Calculations on tetragonal Li2AgPO4 [I-42m, tetragonal] with PBEsol yield a mean atomic volume of 10.8 Å^3/atom.
With PBEsol, we obtain for PbZn3S4 [I-42m] a mean atomic volume of 22.3 Å^3/atom.
With HSE12, we obtain for tetragonal BaSrSn [P4/nmm, tetragonal] a mean atomic volume of 42.8 Å^3/atom.
Calculations on monoclinic RbVOBr4 [C2, monoclinic] with r2SCAN yield a mean atomic volume of 29.8 Å^3/atom.
With r2SCAN, we obtain for tetragonal CaNiSi [P4/nmm, tetragonal] a mean atomic volume of 18.4 Å^3/atom.
Calculations on orthorhombic Sr2MgBi2 [Cmc21, orthorhombic] with PET-MAD-S 1.6 (machine-learned potential) yield a mean atomic volume of 36.2 Å^3/atom.
Calculations on tetragonal Nb6MoZn [I4/mmm, tetragonal] with SG4 yield a mean atomic volume of 16.9 Å^3/atom.
Calculations on rhombohedral Cd2Sn2S3Se [R3m, rhombohedral] with HSE06 yield a mean atomic volume of 23.1 Å^3/atom.
Calculations on orthorhombic MgInNO [Pmc21, orthorhombic] with r2SCANh yield a mean atomic volume of 13.8 Å^3/atom.
With vdW-DF3-opt1, we obtain for orthorhombic MoP2 (molybdenum diphosphide) [Cmc21, orthorhombic] (under biaxial strain of -1% in the (100) plane) a mean atomic volume of 14.5 Å^3/atom.
Calculations on monoclinic Cs2Rb3LiF6 [C2, monoclinic] with PBEsol yield a mean atomic volume of 22.4 Å^3/atom.
With ωB97X, we obtain for trigonal GaAl2PAs2 [P3m1, trigonal] (under biaxial strain of +2.4% in the (0001) plane) a mean atomic volume of 22.8 Å^3/atom.
With r2SCANh, we obtain for rhombohedral GdOF (gadolinium oxyfluoride) [R-3m, rhombohedral] a mean atomic volume of 13.8 Å^3/atom.
With MACE-MPA-0 (machine-learned potential), we obtain for tetragonal Ag2CdGeS4 [I-4, tetragonal] (under biaxial strain of +1.5% in the (001) plane) a mean atomic volume of 24.0 Å^3/atom.
With LDA, we obtain for hexagonal LuHfN [P-6m2, hexagonal] a mean atomic volume of 15.8 Å^3/atom.
With HSE06, we obtain for tetragonal YFe2Ga2C [P4/mmm, tetragonal] a mean atomic volume of 13.3 Å^3/atom.
Calculations on HfNbN2 [P-3m1] (2 + 2 superlattice) with PBEsol yield a mean atomic volume of 10.9 Å^3/atom.
Calculations on tetragonal Mg2TeSe [P4/mmm, tetragonal] (superlattice with 1/1 periodicity) with r2SCAN yield a mean atomic volume of 23.5 Å^3/atom.
As measured, Mg2P2O7 (C2/m) has a volume of 10.69 Å³/atom (diffraction). With PBEsol, we obtain for β-magnesium pyrophosphate a mean atomic volume of 10.7 Å^3/atom.
Calculations on tetragonal HfZrAg [P4/nmm, tetragonal] with BLYP yield a mean atomic volume of 21.8 Å^3/atom.
Calculations on Cd4ZnS2Te3 [R3m] with PET-MAD-S 1.6 (machine-learned potential) yield a mean atomic volume of 29.7 Å^3/atom.
Calculations on monoclinic Pb2ZnO2Cl2 [C2/m, monoclinic] with rVV10 yield a mean atomic volume of 20.6 Å^3/atom.
With r2SCAN+rVV10+SOC, we obtain for monoclinic Rh3Pt6Zn2Cd [C2/m, monoclinic] a mean atomic volume of 14.6 Å^3/atom.
With PBEsol, we obtain for tetragonal NdCoSi3 [I4mm, tetragonal] a mean atomic volume of 15.6 Å^3/atom.